At the HSE06 level, CH<sub>6</sub>ClN<sub>2</sub>NaO<sub>2</sub> (space group Pmn2<sub>1</sub>, #31) shows a theoretical minimum direct band gap of 6.73 eV and a theoretical band gap including spin-orbit coupling of 6.57 eV.

At the HSE06 level, Pt<sub>3</sub>Fr<sub>2</sub>Te<sub>4</sub> (space group Fmmm, #69) shows a theoretical minimum direct band gap of 1.95 eV, a theoretical band gap including spin-orbit coupling of 1.62 eV and a theoretical minimum direct band gap with spin-orbit coupling of 1.89 eV.

At the HSE06 level, MnZnCsCl<sub>5</sub> (space group C2/c, #15) shows a theoretical minimum direct band gap of 5.09 eV.

At the HSE06 level, Ag<sub>5</sub>CeBa<sub>2</sub>S<sub>6</sub> (space group C2/m, #12) shows a theoretical minimum direct band gap of 2.40 eV.

According to HSE06, V<sub>3</sub>As<sub>2</sub>O<sub>9</sub> (space group P4bm, #100) has a theoretical minimum direct band gap of 3.87 eV.

At the HSE06 level, CsLaO2 (space group R-3m) shows a theoretical minimum direct band gap of 3.98 eV and a theoretical band gap including spin-orbit coupling of 3.91 eV.

At the HSE06 level, AlOCl (space group Pca21) shows a theoretical minimum direct band gap of 5.62 eV and a theoretical band gap including spin-orbit coupling of 5.61 eV.

At the HSE06 level, Cd<sub>2</sub>Cu<sub>2</sub>Ba<sub>2</sub>S<sub>5</sub> (space group C2/m, #12) shows a theoretical minimum direct band gap of 2.19 eV and a theoretical band gap including spin-orbit coupling of 2.18 eV. As measured, it has a band gap of 2.21 eV (UV-vis diffuse reflectance).

At the HSE06 level, Pt<sub>4</sub>Ti<sub>3</sub>Sb<sub>4</sub> (space group I-42m, #121) shows a theoretical minimum direct band gap of 1.71 eV, a theoretical band gap including spin-orbit coupling of 1.36 eV and a theoretical minimum direct band gap with spin-orbit coupling of 1.61 eV.

According to r2SCAN, PaBaTl<sub>2</sub>F<sub>8</sub> (space group I-4m2, #119) has a theoretical minimum direct band gap of 0.86 eV and a theoretical band gap including spin-orbit coupling of 0.00 eV.

At the HSE06 level, C13H13NO5 (space group Pc) shows a theoretical minimum direct band gap of 3.69 eV and a theoretical band gap including spin-orbit coupling of 3.65 eV.

According to HSE06, Cu3Co9O16 (space group C222) has a theoretical minimum direct band gap of 2.47 eV.

According to r2SCAN, Li3Y2US6 (space group C2/m) has a theoretical minimum direct band gap of 0.26 eV and a theoretical band gap including spin-orbit coupling of 0.13 eV.

According to r2SCAN, ZnTiB<sub>2</sub>O<sub>6</sub> (space group P2<sub>1</sub>/c, #14) has a theoretical minimum direct band gap of 3.02 eV.

At the HSE06 level, In<sub>3</sub>HoNd<sub>2</sub>Te<sub>6</sub> (space group C2/m, #12) (remark: 4f levels left out) shows a theoretical minimum direct band gap of 1.00 eV.

According to HSE06, Th<sub>2</sub>La<sub>2</sub>S<sub>7</sub> (space group Imm2, #44) has a theoretical minimum direct band gap of 1.67 eV, a theoretical band gap including spin-orbit coupling of 1.33 eV and a theoretical minimum direct band gap with spin-orbit coupling of 1.67 eV.

At the HSE06 level, MoInBa<sub>2</sub>O<sub>6</sub> (space group R-3m, #166) shows a theoretical minimum direct band gap of 1.60 eV.

According to HSE06, ZrCe<sub>2</sub>Rb<sub>3</sub>S<sub>6</sub> (space group C2/m, #12) has a theoretical minimum direct band gap of 0.70 eV.

According to HSE06, WMgRa<sub>2</sub>O<sub>6</sub> (space group Fm-3m, #225) has a theoretical minimum direct band gap of 4.39 eV, a theoretical band gap including spin-orbit coupling of 4.29 eV and a theoretical minimum direct band gap with spin-orbit coupling of 4.37 eV.

At the r2SCAN level, LuRbP<sub>2</sub>S<sub>6</sub> (space group P-1, #2) shows a theoretical minimum direct band gap of 3.05 eV.

At the HSE06 level, CuLa<sub>5</sub>S<sub>8</sub> (space group I-4, #82) shows a theoretical minimum direct band gap of 2.56 eV and a theoretical band gap including spin-orbit coupling of 1.99 eV.

At the HSE06 level, RuAgF<sub>6</sub> (space group P-31c, #163) shows a theoretical minimum direct band gap of 2.07 eV.

According to HSE06, CuPO<sub>3</sub> (space group Pbcm, #57) has a theoretical minimum direct band gap of 3.37 eV and a theoretical band gap including spin-orbit coupling of 3.36 eV.

At the HSE06 level, C<sub>10</sub>H<sub>8</sub>N<sub>2</sub>S<sub>2</sub> (space group P2<sub>1</sub>/c, #14) shows a theoretical minimum direct band gap of 3.84 eV and a theoretical band gap including spin-orbit coupling of 3.61 eV.